Calculated properties

AuSn2 intermetallic (R-3m, #166), shear strain of +2.25% between the [11-20] and [0001] directions by optB88-vdW → computed band gap E_g 0.00 eV; vs measured: unstrained AuSn2 (Pbca): band gap 0 eV (a metal, no gap)
CaAg3Ga intermetallic (I4mm, #107) by DFT (PBEsol) → ρ 7.095 g cm⁻³, average nearest-neighbor distance ⟨d_NN⟩ 2.677 Å, lattice constant a 4.129 Å, unit cell dimension c 11.90 Å, mean Ca-site bond distance (CN = 18) 3.481 Å
thallium indium chloride (TlInCl3) (R3, #146), ε_biax = -0.75% in the (0001) plane by DD-r2SCANH → computed E_g (direct) 3.936 eV
aluminum copper germanide (Al2Cu3Ge) (R-3m, #166) by DFT (PBEsol) → near-Fermi-level density of states (DOS, window half-width ≈ 0.2 eV) 0.369 states/eV per atom, direction-averaged ω_p 7.201 eV, unscreened plasma energy in the basal plane 7.385 eV, Drude plasma energy ħω_p along the c axis 6.819 eV, (ρλ)_avg over directions 8.267 10⁻¹⁶ Ω m², basal-plane ρλ 8.032 10⁻¹⁶ Ω m²
Ga5As3Sb2 (I-4m2) by HSE06 hybrid DFT → computed band gap E_g 0.86 eV; vs measured: GaAs0.6Sb0.4 (alloy, F-43m): band gap 0.95 eV (298 K, E0 transition; flash-evaporated films and bulk samples, optical measurement)
Al2InNAs2 (Imm2, #44), (100)-plane biaxial strain: -2.25%, cell clamped out of plane by PET-OMat-S (machine-learned potential) (remark: without LO-TO splitting) → top zone-centre optical mode 736 cm⁻¹
Nb2RuMo4 intermetallic (R3m, #160) by r2SCAN meta-GGA → near-Fermi-level density of states (DOS, window half-width ≈ 0.2 eV) 0.690 states/eV per atom
Mn2N (P63/mmc), at 2 GPa by HISS → lowest optical-branch frequency at the BZ center (negative for an imaginary mode) 144.6 cm⁻¹
strontium yttrium gold sulfide (SrYAuS3) (Cmcm, #63) by HSEsol → computed E_g (direct) 2.487 eV
SnGeSeTe (R3m, #160) by r2SCAN+SOC → mean atomic volume 28.1 A^3/atom
magnesium mercury selenide (MgHgSe2) (I-42d, #122), ε_[001] = +1%, uniaxial by HSE06 hybrid DFT (remark: without LO-TO splitting) → top zone-centre optical mode 286 cm⁻¹
BeZn3SeTe2S (Pmm2) by DFT (PBEsol) → average electron effective mass 0.16 mₑ
rubidium oxide (Rb2O) (P42/mnm, #136) by PET-MAD-S 1.6 (machine-learned potential) → lowest optical-branch frequency at the BZ center (negative for an imaginary mode) -38.78 cm⁻¹
Mg3ZnO4 (P4/mmm) by DD-RSH-CAM → computed band gap E_g 6.38 eV
barium lanthanum zirconium oxide (Ba2LaZrO6) (C2/m, #12) by HSE06 hybrid DFT → mean atomic volume 16.8 A^3/atom
Ta3MoGa2C2 (P3m1) by DFT (PBEsol) → computed band gap E_g 0.00 eV
Mo2CrS2Se4 (P3m1), -2% biaxial strain in the (0001) plane by LDA+U (remark: not the ground state; doubtful) → mean atomic volume 18.2 A^3/atom
InAl3AsSb3 (Cm), at 1 GPa by GW (G0W0@HSE06) → computed band gap E_g 1.34 eV
GaInSbAs (P4/nmm, #129) by DFT-LDA (remark: doubtful: it includes the strain energy of another functional's geometry) → ΔE_f 0.02 eV/atom
barium rhodium tin germanide (BaRhSnGe2) (I4mm, #107) by r2SCAN meta-GGA → c-axis resistivity–mean free path product 17.44 10⁻¹⁶ Ω m²
ScInNa2SeS3 (Pm, #6) by DFT (PBEsol) → average electron effective mass 0.41 mₑ
Ga (R-3m, #166), under 1 GPa by PET-OMat-S (machine-learned potential) (remark: without LO-TO splitting) → top zone-centre optical mode 258 cm⁻¹; vs measured: Ga (Cmce) at ambient pressure: highest zone-centre phonon 246 cm⁻¹ (Raman scattering)
Heusler Ni2SnMg by HSE06 hybrid DFT → computed band gap E_g 0.00 eV
ε-Bi2O3, ε_biax = +3% in the (100) plane by HSE06 hybrid DFT → computed band gap E_g 3.35 eV; vs measured: unstrained Bi2O3 (α, monoclinic, P21/c): band gap 2.85 eV
MgPtCuGa (F-43m) by MACE-MPA-0 (machine-learned potential) → lowest optical-branch frequency at the BZ center (negative for an imaginary mode) 85.05 cm⁻¹
ZnHgSnGeP4 (I-4) by SG4 → mean atomic volume 22.0 A^3/atom
nickel gallium selenide (NiGa2Se4) (I-4, #82) by PET-OMat-S (machine-learned potential) → elastic constant C44 19.06 GPa, Hill-averaged Poisson ratio 0.321, longitudinal sound speed in the polycrystalline material 3.185 km/s, aggregate shear-wave velocity V_S 1.634 km/s, Debye temperature derived from elastic moduli 188.6 K
niobium zirconium carbide (NbZr2C) (Cmcm, #63) by HSE06 hybrid DFT → computed band gap E_g 0.00 eV
cubic antiperovskite Ca3GeO, ε_[001] = +1.5%, uniaxial by HSE06 hybrid DFT (remark: without LO-TO splitting) → top zone-centre optical mode 340 cm⁻¹
Zr2N (I41/amd) by rev-vdW-DF2 (remark: without LO-TO splitting) → top zone-centre optical mode 552 cm⁻¹
SbN2SeS (C2/m, #12) by rVV10 (remark: doubtful: the cell may not be fully relaxed) → Γ-point frequency of the computational cell's topmost phonon branch 2301 cm⁻¹
calcium lanthanum palladium arsenide (CaLaPd2As2) (P-3m1, #164), ε_[11-20] = +2.4%, uniaxial by r2SCAN+D3(BJ) → near-Fermi-level density of states (DOS, window half-width ≈ 0.2 eV) 0.283 states/eV per atom, applied uniaxial stress (σ > 0 for tension) 2.574 GPa